DFT results

When inverse spinel CoFe2O4 in Imma is calculated with r2SCAN+U, the modulus of elasticity in shear (isotropic) is 71.9 GPa, the E (polycrystalline average) is 192 GPa and the polycrystalline Poisson's ratio ν is 0.334. Measurements on CoFe2O4 (Fd-3m) find a Poisson's ratio of 0.307 (polycrystal, 95% dense, ultrasonic longitudinal and transverse speeds).